NaCl-type LuBi, -1.5% strain applied along the [001] axis | GGA-PBEsol (remark: without LO-TO splitting) | top optical phonon: 133 cm⁻¹
VW3Se7Te [P3m1] | TASK | largest spin moment on one atom: 1.300 μB
SnPb4Se5 [R-3m] | HSE | calculated smallest direct gap: 0.567 eV
BS [P-3m1] | LDA | bulk modulus: 55 GPa [expt.: BS (rhombohedral r-BS, R-3m): bulk modulus 42.2 GPa (powder, 300 K, synchrotron X-ray diffraction in diamond anvil cell)]
ScAgS2O8 [C2/m] | GGA-PBEsol (remark: doubtful) | mean electron mass: 2.23 electron masses
LaCo2P [Cmmm] | MACE-MPA-0 (machine-learned potential) | bulk modulus: 116 GPa
CO [Pnma], 0.5 GPa | rev-vdW-DF2 | volume: 19 Å³ per atom
monoclinic NbTe2, -1% (100) biaxial strain | GGA-PBEsol | volume: 25 Å³ per atom [expt.: unstrained NbTe2 (C2/m): volume 26.20 Å³/atom (diffraction)]
W2Zr3N5 [P-6m2] | TM | volume: 11 Å³ per atom
Ag2SnS2Te [Cmc21], +1.5% uniaxial strain along [100] | r²SCAN | energy relative to the unstrained cell: 0.719 meV/atom | uniaxial stress, positive in tension: 0.594 GPa
Hf4CoNi3Si4 [Pm] | TPSS | density of states within about 0.4 eV of the Fermi level: 0.554 states/eV per atom
Ca3SnO5 [I4/mcm] | GGA-PBEsol | lowest optical phonon at the zone centre (negative if imaginary): -168.2 cm⁻¹
CrFCl2 [Immm], (001)-plane biaxial strain: +2%, cell clamped out of plane | r²SCAN+rVV10 | hole mass (harmonic mean over directions): 2.044 m_e | largest spin moment on one atom: 2.923 μB | energy relative to the unstrained cell: 8.013 meV/atom | mean in-plane stress, positive in tension: 3.574 GPa
MnZn2InN [P4/mmm], cell parameters taken from MnCo2InN | HSE | net moment: 0.6 μB per atom
K4CdCl6 [R-3c], +1.5% biaxial strain in the (0001) plane | GW (G₀W₀@r²SCAN) | calculated smallest direct gap: 6.964 eV
TiReCo4 [F-43m] | PBEsol+DMFT | largest lasting moment of a d shell in the paramagnet: 0.390 μB | largest instantaneous moment of a d shell: 1.607 μB | mass enhancement of the quasiparticles: 1.476